First-principles data

Crystal & Symmetry & System & Theory & Remark & Result & experimental value \\
\hline
powellite (calcium molybdate) & - & +3% biaxial strain in the (110) plane & DFT (LDA) & - & cell volume per atom 12.8 Å3/atom & unstrained CaMoO4 (I41/a): volume 12.98 Å³/atom (diffraction) \\
Li2Be2PAs & P4mm & - & DFT-r2SCAN & - & electron effective mass m* 0.32 m_e & - \\
CaFe2Si2 & I4/mmm & - & DFT-HSE06 & - & density of states N(E) averaged over approximately E_F ± 0.2 eV 0.398 states/eV per atom; near-E_F spin polarization -17.39 %; highest spin magnetic moment among all atomic sites 3.030 μB & - \\
W3MoS2Se6 & Pmm2 & - & rVV10 & - & calculated band-gap energy 0.71 eV & - \\
RbBaAs & P63/mmc & - & PET-OMat-S (machine-learned potential) & without LO-TO splitting & ω_max(Γ) 112 1/cm & - \\
orthorhombic silicon disulfide & - & - & DFT (LDA) & doubtful: it relaxed to a cell whose proportions differ from the given one's by over 8% & heat of formation -0.72 eV/atom & formation enthalpy -250.6 kJ/mol (298 K) \\
GeIBr2 & C2/m & at 4 GPa & r2SCAN+rVV10 & - & cell volume per atom 30.0 Å3/atom & - \\
In2AsSb & R3m & - & vdW-DF3-opt2 & doubtful: it includes the strain energy of another functional's geometry & heat of formation -0.11 eV/atom & - \\